First-principles data

Formula & Symmetry & System & Functional & Remark & ω_max(Γ) [1/cm] & measured \\
\hline
Cs₂TaNbO₆ & P4/mmm & - & MACE-MPA-0 (machine-learned potential) & without LO-TO splitting & 664 & - \\
Al₇PAs₆ & R3 & - & DFT-PBEsol & without LO-TO splitting & 407 & - \\
TaNbP₂ & Imm2 & +1% equibiaxial strain in (001) & DFT-PBEsol & without LO-TO splitting & 398 & - \\
Li₆BiSbO₈ & P2 & - & MACE-MPA-0 (machine-learned potential) & without LO-TO splitting & 644 & - \\
4H-ZnS & P63mc & started as P63mc (form 2) & DFT-PBE & without LO-TO splitting & 325 & ZnS (F-43m): highest zone-centre phonon = 278 cm⁻¹ (at 16 K, by Raman scattering) \\
2H-SiC & P63mc & +1% biaxial strain in the (0001) plane & DFT-PBE & without LO-TO splitting & 809 & unstrained SiC (3-layer polytype, F-43m): highest zone-centre phonon = 795 cm⁻¹ (Raman) \\
rock-salt InN & Fm-3m & - & PW91 & without LO-TO splitting & 247 & InN (F-43m): highest zone-centre phonon = 457 cm⁻¹ (film, Raman scattering) \\
tetragonal perovskite PbTiO₃ & - & +1.5% equibiaxial strain in (100) & DFT-PBEsol & without LO-TO splitting & 679 & unstrained PbTiO3 (tetragonal perovskite, P4mm): highest zone-centre phonon = 626.8 cm⁻¹ (ceramic, 300 K, unpolarised Raman) \\
KLaTi₂O₆ & P4/mmm & - & DFT-PBEsol & without LO-TO splitting & 736 & - \\
TlInS2-III & P63/mmc & +2% biaxial strain in the (11-20) plane & WC & without LO-TO splitting & 281 & - \\
Mg₄MnO₅ & R-3m & - & MACE-MPA-0 (machine-learned potential) & without LO-TO splitting & 554 & - \\
Zn₅C₂Te & P-62m & -2% equibiaxial strain in (0001) & MACE-MPA-0+D3(BJ) (machine-learned potential) & without LO-TO splitting & 584 & - \\
ZrSi₄C₅ & P3m1 & - & PET-MAD-S 1.6 (machine-learned potential) & without LO-TO splitting & 895 & - \\
rock-salt TiC & Fm-3m & at 2.5 GPa & MEAM (force field) & without LO-TO splitting & 693 & - \\
C & - & nanosheet, in-plane strain: +1.6%, biaxial & LCBOP (force field) & without LO-TO splitting & 1405 & - \\
CaCl₂ & Fm-3m & - & DFT-PBE & without LO-TO splitting & 187 & - \\
NbWS4 & - & sheet, +0.8% biaxial strain in its plane & GFN1-xTB (tight binding) & without LO-TO splitting & 404 & - \\
GeZnO₂ & P3m1 & - & SevenNet-l3i5 (machine-learned potential) & doubtful: it relaxed to a cell whose proportions differ from the given one's by over 8%; without LO-TO splitting & 495 & - \\
B1 LiCl & - & uniaxial strain ∥ [111]: +2% & BLYP & without LO-TO splitting & 108 & LiCl (Fm-3m): highest zone-centre phonon = 201 cm⁻¹ (film, far-infrared transmission) \\
HgCd3S2Se2 & P3m1 & +3% biaxial strain in the (0001) plane & DFT-r2SCAN & without LO-TO splitting & 274 & - \\
Cd₂Hg₂ZnSe₅ & Imm2 & - & PET-OMat-S (machine-learned potential) & without LO-TO splitting & 193 & - \\
Li₅As & R32 & - & DFT-PBE & without LO-TO splitting & 427 & - \\
SnPbGe2 & P-4m2 & - & DFT-PBE & without LO-TO splitting & 199 & - \\
rutile SnO2 & P42/mnm & +1.5% biaxial strain in the (110) plane, other dimensions held & PET-MAD-S 1.6+D3(BJ) (machine-learned potential) & without LO-TO splitting & 736 & unstrained SnO2 (rutile, P42/mnm): highest zone-centre phonon = 779.5 cm⁻¹ (powder, 80 K, Raman spectroscopy) \\
Cd₅S₂Se₂Te & I-4m2 & uniaxial strain ∥ [001]: -4.5% & DFT-PBEsol & without LO-TO splitting & 271 & - \\
WReO₆ & P4/mmm & - & revPBE & without LO-TO splitting & 947 & - \\
CdI2-type HfS₂ & - & - & r2SCAN+D3(BJ) & without LO-TO splitting & 339 & highest zone-centre phonon = 337.4 cm⁻¹ (1T, single crystal, 300 K, Raman scattering) \\
zincblende InP & - & uniaxial strain ∥ [111]: -1% & PET-MAD-S 1.6+D3(BJ) (machine-learned potential) & without LO-TO splitting & 300 & unstrained InP (zinc blende (B3), F-43m): highest zone-centre phonon = 306.9 cm⁻¹ (confocal micro-Raman) \\
In₂Ga₂SSe₃ & P3m1 & - & PBE+D3(BJ) & without LO-TO splitting & 303 & - \\
AgIn & C2/m & - & DFT-PBEsol & without LO-TO splitting & 161 & - \\
spinel MnCr₂S₄ & Fd-3m & - & DFT-PBEsol & not the ground state; without LO-TO splitting & 356 & - \\
Hg2AsBr & R3m & on the lattice of Hg2AsI & DFT (LDA) & without LO-TO splitting & 192 & - \\